[revPBE] rock-salt InP (110), 3.9 Å film: electron work function = 4.52 eV; vs measured: InP (F-43m): work function = 4.65 eV ((110) face)
[r2SCAN meta-GGA] TiW2 (100) in C2/m, monoclinic, 3.9 Å film (remark: doubtful: it includes the strain energy of another functional's geometry): specific surface energy = 3.04 J m⁻²